{"compound": "rhombohedral Ge₂ZrTiO₆", "space_group": "R3m, no. 160", "method": "GGA-PBE", "calculated Eg [eV]": 2.35}
{"compound": "monoclinic Ba₈NBi₄F", "space_group": "C2/m, no. 12", "system": "uniaxial ε_[001] = +1%, ε⊥ = 0", "method": "AM05", "calculated Eg [eV]": 0.71}
{"compound": "SnSi3O8", "space_group": "Immm", "system": "-1% biaxial strain in the (001) plane", "method": "HSE06@PBE", "calculated Eg [eV]": 5.51}
{"compound": "trigonal ScGe₂SbTe₅", "space_group": "P3m1, no. 156", "system": "biaxially strained by -2.4% in the (0001) plane, cell otherwise fixed", "method": "B3LYP", "remark": "doubtful: the step to a band edge, which was taken from another method's bands, may not hold here", "calculated Eg [eV]": 1.07}
{"compound": "LiC", "space_group": "Immm", "method": "GW (G₀W₀@PBE)", "calculated Eg [eV]": 5.42}
{"compound": "hexagonal PtTe", "space_group": "P6₃/mmc, no. 194", "method": "optB86b-vdW", "calculated Eg [eV]": 0.00, "measured": "PtTe (orthorhombic): band gap = 0 eV (a metal, no gap)"}
{"compound": "trigonal Zn₂SSe", "space_group": "P3m1, no. 156", "system": "under biaxial strain of -1.6% in the (0001) plane", "method": "GGA-PBE", "calculated Eg [eV]": 1.47}
{"compound": "rhombohedral lithium niobate (LiNbO₃)", "space_group": "R3m, no. 160", "method": "GW (G₀W₀@PBE)", "remark": "doubtful: differences from other cells or methods may come from unequal k-meshes, smearings or other settings", "calculated Eg [eV]": 4.36, "measured": "LiNbO3 (R3c): optical gap = 3.91 eV (UV absorption edge at an absorption coefficient of 20 cm-1)"}
{"compound": "hexagonal Lu₃Mn₃Ga₂Si", "space_group": "P6̄, no. 174", "system": "FM spin arrangement", "method": "GGA-PBE", "calculated Eg [eV]": 0.00}
{"compound": "monoclinic SnGe₄SiN₈", "space_group": "C2/m, no. 12", "system": "under biaxial strain of +2.4% in the (010) plane", "method": "HSE06@PBE", "calculated Eg [eV]": 1.75}
{"compound": "cubic potassium hexafluoromolybdate(III) (K₃MoF₆)", "space_group": "Fm3̄m, no. 225", "method": "GGA-PBE", "calculated Eg [eV]": 1.47}
{"compound": "monoclinic MgMnSeTe", "space_group": "Pm, no. 6", "method": "GGA-PBE", "calculated Eg [eV]": 0.00}
{"compound": "tetragonal BaFCl", "space_group": "P4/nmm, no. 129", "method": "PBE+D3", "calculated Eg [eV]": 5.87}
{"compound": "monoclinic germanium dioxide (GeO₂)", "space_group": "Cc, no. 9", "method": "HSE06@PBE", "calculated Eg [eV]": 5.17, "measured": "GeO2 (rutile, P42/mnm): band gap = 4.68 eV"}
{"compound": "RuNi3Si8", "space_group": "Cmmm", "method": "GGA-PBE", "calculated Eg [eV]": 0.00}
{"compound": "Sn2S3Se", "space_group": "Pm", "method": "HSE06", "calculated Eg [eV]": 1.68}
{"compound": "monoclinic Ga₅Al₃N₈", "space_group": "Cm, no. 8", "method": "PBE0@PBE", "calculated Eg [eV]": 4.64}
{"compound": "GeSiO4", "space_group": "Cmmm", "system": "on the lattice of SnSiO4", "method": "GW (G₀W₀@PBE)", "calculated Eg [eV]": 2.43}
{"compound": "rutile titanium dioxide", "system": "under biaxial strain of +2.4% in the (001) plane", "method": "LDA", "calculated Eg [eV]": 1.91, "measured": "unstrained TiO2 (rutile, P42/mnm): band gap = 3.02 eV (direct)"}
{"compound": "monoclinic In₂PtBi₂", "space_group": "C2/c, no. 15", "system": "biaxially strained by +3.6% in the (001) plane, cell otherwise fixed", "method": "GGA-PBE", "calculated Eg [eV]": 0.00}
{"compound": "2H-SiC", "space_group": "P63mc", "system": "+2% biaxial strain in the (11-20) plane, other dimensions held", "method": "HSE06@PBE", "calculated Eg [eV]": 3.13, "measured": "unstrained SiC (2H, P63mc): band gap = 3.3 eV (298 K, indirect, approximate)"}
{"compound": "InGa3Sb4", "space_group": "Pmm2", "system": "+5.4% shear strain between [001] and [100]", "method": "GGA-PBEsol", "calculated Eg [eV]": 0.00, "measured": "unstrained Ga0.75In0.25Sb (alloy, F-43m): band gap = 0.5 eV (polycrystal, 300 K, electrical and optical)"}
{"compound": "antifluorite rubidium telluride", "method": "GW (G₀W₀@PBE)", "calculated Eg [eV]": 3.42, "measured": "Rb2Te (phase not stated): band gap = 3.3 eV"}
{"compound": "rhombohedral AuYTe₂", "space_group": "R3m, no. 160", "method": "GGA-PBE", "calculated Eg [eV]": 0.00}